DFT results

Formula & Symmetry & Case & Method & Remark & Result & measured \\
\hline
BaSrCuO$_{3}$ & #47 & superlattice with 1/1 periodicity & OFR2 & - & density of states N(E) averaged over approximately E$_{F}$ ± 0.4 eV 0.129 states/eV per atom; spin polarization near the Fermi level 12.19 % & - \\
IrNi$_{3}$ & #44 & - & PBEsol+DMFT & - & largest lasting magnetic moment of any d shell in the paramagnetic regime 0.270 Bohr magnetons; largest instantaneous d-electron local moment 1.060 Bohr magnetons; mass enhancement factor 1.702 & - \\
Cr$_{3}$Sn & #223 & - & r²SCAN+rVV10 & - & cell volume per atom 13.3 Å³/atom & - \\
PbSeS & #18 & superlattice with 2/2 periodicity & HSE06 & - & ⟨d$_{NN}$⟩ for S 2.061 Å & - \\
SrNiRuGe$_{2}$ & #119 & - & LDA & - & density of states N(E) averaged over approximately E$_{F}$ ± 0.4 eV 0.461 states/eV per atom & - \\
ZnHgAs$_{2}$P$_{2}$ & #5 & superlattice with 1/1 periodicity & HSE06 & doubtful: it includes the strain energy of another functional's geometry & ΔH$_{f}$ -0.07 eV atom⁻¹ & - \\
LiYCu2P2 & P-3m1 & - & HSE06 & - & density of states N(E) averaged over approximately E$_{F}$ ± 0.4 eV 0.042 states/eV per atom & - \\
MgCo$_{2}$Zn$_{3}$Sn$_{2}$ & #156 & - & vdW-DF2 & doubtful: it includes the strain energy of another functional's geometry & ΔH$_{f}$ 0.13 eV atom⁻¹ & - \\
B33 ZrPt & - & - & SG4 & - & cell volume per atom 18.7 Å³/atom & ZrPt (Pm-3m): volume = 18.13 Å³/atom (diffraction) \\
Hf$_{2}$HgN & #194 & - & PBEsol & - & cell volume per atom 16.2 Å³/atom & - \\
HfZrTi2Te8 & P2/m & 1 + 1 superlattice & rev-vdW-DF2 & - & cell volume per atom 28.1 Å³/atom & - \\
zinc-blende ZnSe & - & - & HSE06 & - & calculated energy gap 2.37 eV & band gap = 2.7 eV (bulk) \\